Computed values

1. Hf2ScN3 [P-3m1]: DFT (r2SCAN) E_form -2.0 eV/atom
2. PtNi2Te6 [R-3]: DFT (PBEsol) electronic density of states near the Fermi level (within about 0.4 eV) 0.498 states/eV per atom, modulus of rigidity (Hill average) 33.05 GPa, modulus of elasticity (Hill average) 84.72 GPa, largest normal-mode wavenumber at the simulation cell's Brillouin-zone center 220.8 cm-1, energy of mixing ΔE_mix (reference states: PtTe2 and NiTe2, both in space group P-3m1) 5.866 meV per atom, Poisson's ratio (Hill) 0.281
3. RhRuBaP2 [I-4m2]: DFT (PBEsol) electronic density of states near the Fermi level (within about 0.2 eV) 0.389 states/eV per atom, modulus of rigidity (Hill average) 56.60 GPa, modulus of elasticity (Hill average) 143.0 GPa, C11 226.0 GPa, C12 91.03 GPa, C13 53.13 GPa
4. NbRuIr [P63/mmc]: MACE-MPA-0 (machine-learned potential) C44 76.63 GPa, Poisson's ratio (Hill) 0.351, isotropic aggregate V_P 5.713 km s⁻¹, transverse elastic wave velocity in the polycrystal 2.735 km s⁻¹, Debye characteristic temperature from elastic data 367.2 K
5. V2SrBa2O8 [R-3m]: vdW-DF3-opt2 atomic volume 15 Å³/atom
6. Ti6Cd2LiC3 [Cm]: DFT (PBEsol) average bond length from Li to its 12 closest atoms 3.055 Å, average bond length from Cd to its 12 closest atoms 3.044 Å
7. In2Cu4CaBa [Pmm2]: DFT (PBEsol) isotropic aggregate V_P 3.447 km s⁻¹, transverse elastic wave velocity in the polycrystal 1.719 km s⁻¹, Debye characteristic temperature from elastic data 209.2 K
8. PdNiCo2Zr2 [C2/m]: EAM (force field) (remark: without LO-TO splitting) highest Γ-point phonon frequency 341 cm-1
9. ordered Ge0.6875Sn0.3125 [P3m1]: BLYP electronic density of states near the Fermi level (within about 0.4 eV) 0.133 states/eV per atom
10. HfZrTiTe6 [R3]: optB86b-vdW (remark: doubtful: it includes the strain energy of another functional's geometry) E_form -0.8 eV/atom
11. L12 SnPt3: r2SCAN+SOC atomic volume 16 Å³/atom; vs experiment: volume = 16.00 Å³/atom (diffraction)
12. PdSr3As4 [Immm], (001) plane strained biaxially by +2.4%: MACE-MPA-0 (machine-learned potential) atomic volume 28 Å³/atom
13. Al2GaIn2N5 [R3m], uniaxially strained by +2% along [1-100]: DFT (r2SCAN) (remark: doubtful) average high-frequency dielectric constant 5.783, mean long-wavelength refractive index 2.405
14. Al2B3N5 [I-4m2], (100) plane strained biaxially by +2%: DFT (r2SCAN) atomic volume 8 Å³/atom
15. Rb5InC2O6F2 [Pm]: DFT-LDA (remark: doubtful: it includes the strain energy of another functional's geometry) E_form -2.1 eV/atom
16. SnCdLi2S3Se [Cm]: DFT (PBEsol) modulus of rigidity (Hill average) 15.20 GPa, modulus of elasticity (Hill average) 40.34 GPa, Poisson's ratio (Hill) 0.327, isotropic aggregate V_P 3.950 km s⁻¹, transverse elastic wave velocity in the polycrystal 2.001 km s⁻¹